Calculated properties

Formula & Space group & Functional & Volume per atom [Å^3/atom] & expt. \\
\hline
InAl2As3 & Imm2 & r2SCAN & 24.5 & - \\
Ir$_3$Ag$_4$Cu & P2/m, monoclinic & r2SCAN & 15.5 & - \\
Y$_5$N & R$\bar{3}$m, rhombohedral & r2SCAN & 26.9 & - \\
C$_6$Al$_2$Cl$_{10}$N$_2$S$_4$ & P$\bar{1}$, triclinic & PET-MAD-S 1.6+D3(BJ) (machine-learned potential) & 21.8 & volume = 22.63 Å³/atom (293 K, diffraction) \\